Computed values

| Crystal | Space group | Case | Method | Remark | Result | measured |
|---|---|---|---|---|---|---|
| Ag₂Cu₂Al | R3m | Si_{Al}, 14.3% Si-doped | PBE | - | electronic DOS in a window of about ±0.4 eV centered on the Fermi energy 0.287 states/eV per atom | - |
| In₄Ga₂Al₂Sb₃As₅ | Cm | - | PBE | - | average distance d_avg from Sb to the 4 nearest atoms 2.744 angstrom; average distance d_avg from As to the 4 nearest atoms 2.613 angstrom | - |
| yttrium niobate (YNbO₄) | P2/c | (001) facet, t_film = 5.3 Å | SCAN | - | ionization energy 7.6 eV | - |
| In3Ga2As3Sb2 | R3m | (11-20) surface, 8.6 Å film | PBEsol | - | surface energy per unit area 0.5 J/m^2 | - |
| zircon-type BTaO₄ | - | - | PBEsol | - | formation energy per atom -2.8 eV per atom | - |
| KGdOSe | R3m | - | PBE | without LO-TO splitting | highest Γ-point phonon frequency 316 cm-1 | - |
| wurtzite magnesium sulfide | - | - | PBE | - | computed band gap 3.5 eV | - |
| boron thiophosphate (BPS₄) | I4̄ | (100) facet, t_film = 5.3 Å | PW91 | - | computed band gap 2.4 eV | bulk BPS4 (alloy, Ibam): band gap 3.3 eV (UV-vis-NIR spectroscopy) |
| rock salt zirconium nitride | - | S_{N}, 1 in every 16 substituted | PBEsol | - | unit-cell parameter a 4.599 angstrom; average distance from the dopant site to its 6 nearest neighbors 2.465 angstrom; per-atom volume change ΔV/V_0 2.986 % | - |
| NaCl-type hafnium carbide | - | - | PBEsol | - | atomic volume 12 Å³/atom | - |
| HgZnO₂ | P3m1 | (112̄0) facet, t_film = 6.7 Å | PBE+D3 | - | ionization energy 5.9 eV | - |
| orthorhombic tridymite (silica) | C222₁ | - | PBE | - | atomic volume 16 Å³/atom | volume 15.08 Å³/atom (diffraction) |
| CaZrO3 | Imma | - | rigid-ion Morse (force field) | - | atomic volume 13 Å³/atom | CaZrO3 (Pm-3m): volume 12.99 Å³/atom (diffraction) |
| NbSe2 | P63/mmc | sheet, 4 layers | PBE+D3(BJ) | - | energy of cleavage 0.6 J/m^2 | - |
| zirconium silicate (ZrSiO₄) | F4̄3m | B_{Si}, 1 in every 4 substituted | LDA | - | M_tot per cell 1 μB; largest local spin magnetic moment μ_spin 0.224 μB | - |
| NiAs-type nickel(II) telluride | - | - | PBE | - | electronic DOS in a window of about ±0.4 eV centered on the Fermi energy 0.626 states/eV per atom | - |